[LDA] NbRu2Al (P4/mmm, #123), (110) face, 8.7 Å thick: calculated band gap = 0.00 eV
[HSE06+D3(BJ)] ordered Sr0.5Ca0.5H2 (Pmc2_1, #26): calculated band gap = 4.08 eV
[revPBE] FeSi-type RuGe, (001) face, 9.7 Å thick: calculated band gap = 0.00 eV [experimental value: bulk RuGe (B20 cubic, P213): band gap = 0.15 eV (ceramic, electrical resistivity)]
[LDA] Na4MgTe2Cl2 (I4/mmm, #139): calculated band gap = 0.58 eV